DFT results

Sr<sub>3</sub>CaIrO<sub>6</sub> in R-3c, F incorporated on the O sublattice, sublattice concentration 1/24
functional: r2SCAN+D3(BJ)-ATM
remark: doubtful: the cells may differ in a second way, such as a distortion that only some of them made, so their differences needn't come from the stated change
substitution energy E<sub>sub</sub>: -1.3 eV

Y<sub>8</sub>SiSe<sub>3</sub>S<sub>4</sub> in R-3m, Cl incorporated on the Se sublattice, sublattice concentration 1/6
functional: HSE06 hybrid DFT
substitution energy E<sub>sub</sub>: 1.2 eV

InGaAlSb<sub>3</sub> in Amm2, Ge incorporated on the Al sublattice, sublattice concentration 1/4
functional: r2SCAN meta-GGA
DOS near E<sub>F</sub> (about ±0.4 eV): 0.338 states/eV per atom

ZrIn<sub>3</sub> in I4/mmm, neutral vacancy on the In sublattice (site 1 of 2), 36-atom supercell
functional: r2SCAN meta-GGA
average outward displacement of the defect's nearest neighbors: -0.053 angstrom
maximum change in position of a host atom: 0.112 angstrom

WP2 in Cmc21, Mg substituting for W, 1 in 12
functional: HSE06 hybrid DFT
DOS near E<sub>F</sub> (about ±0.4 eV): 0.144 states/eV per atom

Rb<sub>2</sub>TeO<sub>2</sub>F<sub>4</sub> in C2/m, (110)-oriented surface, film thickness 5.2 Å
functional: HISS
remark: doubtful: it includes the strain energy of another functional's geometry
E<sub>surf</sub>: 0.2 J m⁻²

PdCuSn<sub>2</sub> in P-3m1, (11-20)-oriented surface, film thickness 8.2 Å
functional: HSE06 hybrid DFT
work function Φ: 4.4 eV

Cu<sub>2</sub>NbVO<sub>6</sub> in R3
functional: PET-OMat-S+D3(BJ) (machine-learned potential)
remark: doubtful: the cell and its end members may not have kept one structure
energy of mixing ΔE<sub>mix</sub> (reference states: CuVO<sub>3</sub> and CuNbO<sub>3</sub>, both in space group R-3): -5.965 meV per atom

VW in Pm-3m, neutral B interstitial, 32-atom cell
functional: r2SCAN meta-GGA
maximum change in position of a host atom: 0.385 angstrom

ilmenite-type MgGeO3 in R-3
functional: HSE06 hybrid DFT
calculated electronic band gap: 6.0 eV
lab value: MgGeO3 (Pbca): optical gap = 5.68 eV (polycrystal, 295 K, diffuse reflectance)

MgCu2-type YbPt<sub>2</sub>, neutral vacancy on the Yb sublattice, in the ytterbium-rich limit, using a cell of 24 atoms
functional: DFT (PBEsol)
ΔE<sub>f</sub>: 3.3 eV

In<sub>8</sub>Te<sub>3</sub>Se<sub>3</sub>S<sub>2</sub> in Pm, neutral S-on-Se antisite (site 3 of 3), 32-atom supercell
functional: rVV10
calculated gap between the highest occupied and lowest unoccupied levels: 0.000 eV

CuIrS<sub>2</sub> in R-3m, (11-20)-oriented surface, film thickness 7.1 Å
functional: HSE12s
remark: doubtful: it includes the strain energy of another functional's geometry
E<sub>surf</sub>: 1.1 J m⁻²

SnGe4S3Te2 in R3m, (11-20) surface, 6.0 Å film
functional: DFT (PBEsol)
average nearest-neighbor distance: 2.486 angstrom
slab thickness d between the centres of the outermost atoms: 4.293 angstrom
shortest interatomic distance: 2.208 angstrom

ZrCuGe in Pnma, (001)-oriented surface, film thickness 3.7 Å
functional: HSE06 hybrid DFT
remark: doubtful: it includes the strain energy of another functional's geometry
E<sub>surf</sub>: 1.9 J m⁻²

Mg<sub>4</sub>Pd<sub>3</sub>Au in R-3m, (11-20)-oriented surface, film thickness 11.2 Å
functional: DFT-LDA
work function Φ: 4.0 eV

Ta<sub>6</sub>Ru<sub>5</sub>Rh, slab cut parallel to the (100) plane, ~12 Å thick ({110} of the parent tetragonal lattice), outermost Ru replaced by Mn
functional: DFT (PBEsol)
work function Φ: 4.5 eV

In<sub>3</sub>AlP<sub>2</sub>As<sub>2</sub> in Amm2, N incorporated on the As sublattice, sublattice concentration 1/8
functional: r2SCAN+SOC
remark: doubtful: it includes the strain energy of another functional's geometry
substitution energy E<sub>sub</sub>: 1.0 eV

Sr<sub>2</sub>Au<sub>4</sub>Al<sub>3</sub>Ge in P-4m2
functional: r2SCAN+SOC
DOS near E<sub>F</sub> (about ±0.4 eV): 0.392 states/eV per atom

Th<sub>2</sub>S<sub>2</sub>SeH<sub>2</sub>, As incorporated on the Se sublattice in a sheet, sublattice concentration 1/4
functional: PBEsol+SOC
electron affinity (EA): 6.7 eV

MgZnGeO<sub>4</sub> in Imma
functional: GAM
remark: doubtful: it includes the strain energy of another functional's geometry
energy of mixing ΔE<sub>mix</sub> (reference states: Mg<sub>2</sub>GeO<sub>4</sub> and Zn<sub>2</sub>GeO<sub>4</sub>, both in space group Fd-3m): -2.297 meV per atom

BaLaS<sub>2</sub>F in P4/nmm
functional: DFT (PBEsol)
directionally averaged hole effective mass (harmonic mean): 1.341 m_e
G<sub>H</sub>: 10.23 GPa
isotropic Young's modulus in the Voigt–Reuss–Hill (VRH) scheme: 28.89 GPa
second-order elastic constant C<sub>11</sub>: 100.9 GPa
second-order elastic constant C<sub>12</sub>: 39.02 GPa

LaCrCl<sub>5</sub>F in I4mm
functional: HSE06 hybrid DFT
remark: doubtful: the cell and its end members may not have kept one structure
energy of mixing ΔE<sub>mix</sub> (reference states: LaCrF<sub>6</sub> and LaCrCl<sub>6</sub>, both in space group Fm-3m): 8.810 meV per atom

tetragonal magnesium difluoride
functional: r2SCAN meta-GGA
K<sub>0</sub>: 105 GPa
lab value: bulk modulus = 99.57 GPa (rutile, polycrystal, 298 K, isothermal, ultrasonic pulse)

SrMnSb2 in P4/nmm
functional: DFT-LDA
remark: not the ground state
magnetic moment: 0.8 μB/atom

Sr<sub>2</sub>CuFeO<sub>3</sub>S in P4/nmm, (100)-oriented surface, film thickness 9.6 Å
functional: r2SCAN meta-GGA
DOS near E<sub>F</sub> (about ±0.2 eV): 0.102 states/eV per atom
degree of spin polarisation around E<sub>F</sub>: -17.73 %
largest atomic spin magnetic moment: 3.906 μB

MgAl<sub>6</sub>HfN<sub>8</sub> in C2/m, S incorporated on the N sublattice (site 2 of 4), sublattice concentration 1/16
functional: SevenNet-l3i5+D3(BJ) (machine-learned potential)
substitution energy E<sub>sub</sub>: 3.1 eV

MgZrPdCu in F-43m, (110) surface, 13.6 Å film
functional: DFT (PBEsol)
E<sub>surf</sub>: 1.5 J m⁻²

Y<sub>3</sub>Ag<sub>2</sub>In in P4/mmm
functional: HSE06 hybrid DFT
calculated electronic band gap: 0.0 eV

PbSe in P-3m1, neutral Pb vacancy, 36-atom cell
functional: r2SCAN meta-GGA
average outward displacement of the defect's nearest neighbors: 0.122 angstrom
maximum change in position of a host atom: 0.360 angstrom

HgZn<sub>2</sub>Te<sub>3</sub> in Imm2, (010)-oriented surface, film thickness 6.6 Å
functional: vdW-DF3-opt2
VBM depth below vacuum: 5.1 eV

Sr<sub>4</sub>SbTe<sub>3</sub> in Pm-3m, neutral vacancy on the Sr sublattice (next to 6 Te), 32-atom supercell
functional: r2SCAN meta-GGA
average outward displacement of the defect's nearest neighbors: 0.059 angstrom
maximum change in position of a host atom: 0.059 angstrom